DFT results

BaMoF6 [R-3m] was studied in PBEsol+U+SOC, where its magnetic moment equals 0.25 μ_B/atom. Mn3Pt [Pm-3m] (+3% biaxial strain in the (110) plane, other dimensions held) was studied in AM05, where its magnetic moment equals 0.48 μ_B/atom. Within DFT (PBEsol), Sc2HfCo3 [P4/mmm] is found to have a magnetic moment of 0.19 μ_B/atom. Y<sub>6</sub>AlCr<sub>2</sub>N<sub>3</sub> [#12] was studied in hybrid DFT (HSE06) (remark: not the ground state), where its magnetic moment equals 0.68 μ_B/atom. Within DFT (PBEsol), CrPtS2 [R-3m] is found to have a magnetic moment of 0.15 μ_B/atom. Within DFT (PBEsol), PdNi<sub>5</sub> [#187] is found to have a magnetic moment of 0.60 μ_B/atom. Experiment gives unstrained FeNi3 (Cu3Au type, Pm-3m) a saturation moment per atom of 1.2 μB (0 K, ordered state). Within DFT (r2SCAN), FeNi<sub>3</sub> [#139] (same cell size and shape as FePd<sub>3</sub>) is found to have a magnetic moment of 1.41 μ_B/atom. Measurements on GdCo3B2 (P6/mmm) find a saturation moment per atom of 1.08 μB. Within BEEF-vdW, GdCo<sub>3</sub>B<sub>2</sub> [#191] is found to have a magnetic moment of 1.16 μ_B/atom. In experiments on V0.25Cr0.75S1.5 (alloy, R-3), the saturation moment per atom is 0.092 μB (5 K, SQUID). Within hybrid DFT (HSE06), VCr3S6 [R-3] (remark: not the ground state) is found to have a magnetic moment of 1.10 μ_B/atom. Within vdW-DF-C09, MnTe [Cmc21] is found to have a magnetic moment of 0.00 μ_B/atom. Within LAK, TiCoIrAl [Pmmm] is found to have a magnetic moment of 0.25 μ_B/atom. Within DFT-LDA, ordered Fe<sub>3</sub>Al<sub>0.5</sub>Ga<sub>0.5</sub>Ge<sub>2</sub> [#71] is found to have a magnetic moment of 0.72 μ_B/atom. Within DFT-LDA, MoAu<sub>3</sub> [#59] is found to have a magnetic moment of 0.15 μ_B/atom. Within DFT (PBEsol), V<sub>2</sub>MoFe [#225] (same cell size and shape as V<sub>2</sub>CrFe) is found to have a magnetic moment of 0.00 μ_B/atom. Within OFR2, Mn<sub>2</sub>OsSi [#47] ((100) plane strained biaxially by +2.4%) (remark: doubtful) is found to have a magnetic moment of 0.50 μ_B/atom. Within DFT (r2SCAN), FeCo4Mn [P6/mmm] (+2.4% uniaxial strain along [0001], other dimensions held) (remark: doubtful) is found to have a magnetic moment of 0.94 μ_B/atom. Within DFT (r2SCAN), ZrIrCoAl [#216] ((001) in-plane biaxial strain of +2.4%, no out-of-plane cell relaxation) is found to have a magnetic moment of 0.25 μ_B/atom. Within DFT (PBEsol), Ni<sub>3</sub>Zn [#221] is found to have a magnetic moment of 0.31 μ_B/atom. Within vdW-DF-cx, Cs<sub>2</sub>SrMnI<sub>2</sub>Br<sub>4</sub> [#139] is found to have a magnetic moment of 0.50 μ_B/atom. Measurements on Mn2FeGa (tetragonal Heusler (D0_22-type), I4/mmm) find a saturation moment per atom of 0.1775 μB (5 K, magnetometry). Mn<sub>2</sub>FeGa [#123] was studied in WC, where its magnetic moment equals 1.44 μ_B/atom. Within PBEsol+SOC, MnFe2Co3 [P4/mmm] (-2.4% biaxial strain in the (110) plane) is found to have a magnetic moment of 2.26 μ_B/atom. VPd<sub>2</sub>Pt [#123] ((100) in-plane biaxial strain of -2.4%, no out-of-plane cell relaxation) was studied in HISS, where its magnetic moment equals 0.41 μ_B/atom. Within MS1, Fe<sub>3</sub>PtPd<sub>2</sub> [#65] is found to have a magnetic moment of 1.71 μ_B/atom. Within PBEsol+SOC, Cr2PdNi3P3 [Amm2] is found to have a magnetic moment of 0.43 μ_B/atom.